Calculated properties

MgLaNi2Si2 (space group P-3m1) | PBEsol | resistivity times mean free path, ρλ (in the basal plane): 10.34 10⁻¹⁶ Ω m² | resistivity times mean free path, ρλ (along c): 18.55 10⁻¹⁶ Ω m² | Poisson's ratio (Hill average): 0.266 | longitudinal speed of sound in a polycrystal: 5.841 km/s | transverse speed of sound in a polycrystal: 3.299 km/s | elastic Debye temperature: 428.4 K
TaVIr2O8 (space group Immm) | PBEsol+SOC | net magnetic moment: 0.08 μB/atom
Zr2Zn3Ga (space group Pmm2) | r2SCAN | formation energy: -0.46 eV/atom
TaNbWCu (space group P4mm) | optB88-vdW | volume: 16.1 Å³/atom
FeCo2Ga (space group Fm-3m), +1.5% uniaxial strain along [111] | r2SCAN | volume: 11.5 Å³/atom; vs measured: unstrained FeCo2Ga (Fm-3m): volume = 11.80 Å³/atom (diffraction)
MoGe2C3 (space group P3m1) | HSE06 | density of states within about 0.2 eV of the Fermi level: 0.148 states/eV per atom | shear modulus (Hill average): 121.1 GPa | Young's modulus (Hill average): 304.0 GPa | elastic constant C11: 397.0 GPa | elastic constant C12: 128.2 GPa | elastic constant C13: 91.96 GPa
BaCa2SeO6 (space group R-3), -2% biaxial strain in the (0001) plane | PBEsol | calculated smallest direct gap: 2.985 eV
Hf5Au (space group P4/mmm) | PBEsol (remark: without LO-TO splitting) | highest zone-center phonon frequency: 146 cm-1
PtLi2Cu4 (space group I4/mmm) | vdW-DF-cx | volume: 13.6 Å³/atom
SnPbGe2CSi3 (space group Pm) | optB88-vdW (remark: doubtful: the cell and its end members may not have kept one structure) | energy of mixing from SnPbGe3Si3 and SnPbC3Si3 in the Pm structure: 68.48 meV/atom
LiBa2AgSb2 (space group P-6m2) | PBEsol | bulk modulus: 40 GPa
La2CuC (space group Immm) | mBEEF | density of states within about 0.2 eV of the Fermi level: 0.706 states/eV per atom | mean Fermi velocity: 3.321 10⁵ m/s
Ca2Ag2Al (space group Immm) | HISS | calculated band gap: 0.00 eV
Ba3Hf3Sb2P4 (space group P-1) | SevenNet-l3i5 (machine-learned potential) | formation energy: -0.97 eV/atom
BaPbHf2O6 (space group Imm2) | r2SCAN | shear modulus (Hill average): 89.78 GPa | Young's modulus (Hill average): 227.0 GPa | Poisson's ratio (Hill average): 0.264 | longitudinal speed of sound in a polycrystal: 5.502 km/s | transverse speed of sound in a polycrystal: 3.115 km/s
double perovskite Ba2ScTaO6 | WC | calculated band gap: 3.01 eV; vs measured: band gap = 4.66 eV (powder, diffuse reflectance)
Co4NiPd3Si4 (space group I-42m) | r2SCAN (remark: doubtful) | elastic constant C11: 161.8 GPa | elastic constant C12: 33.44 GPa | elastic constant C13: 56.34 GPa | elastic constant C33: 264.7 GPa | elastic constant C44: 41.40 GPa
TiWVC3 (space group P3m1), +1% biaxial strain in the (10-10) plane | HSE06 | density of states within about 0.2 eV of the Fermi level: 0.356 states/eV per atom | energy relative to the unstrained cell: 4.147 meV/atom | mean in-plane stress, positive in tension: 6.772 GPa
ScAl2Ga2N5 (space group R3m) | MACE-MPA-0 (machine-learned potential) (remark: without LO-TO splitting) | highest zone-center phonon frequency: 759 cm-1
NbNi3Si4 (space group R3) | TM | density of states within about 0.2 eV of the Fermi level: 0.497 states/eV per atom
MgZnCd5Te7 (space group Cm), at 4 GPa | HSE06 | calculated band gap: 2.07 eV
Mn3PdC (space group Pm-3m) | rSCAN (remark: not the ground state) | net magnetic moment: 2.26 μB/atom
PbGe5Si2 (space group Pmm2) | r2SCAN | density: 5.425 g/cm³ | mean distance to the nearest neighbour: 2.435 Å | lattice constant a: 4.074 Å | lattice constant b: 8.142 Å | lattice constant c: 5.781 Å | mean distance from the Pb site to its 4 nearest neighbours: 2.649 Å
In2Te5 (space group I4/m), -4.5% biaxial strain in the (001) plane | r2SCAN | static dielectric constant: 22.5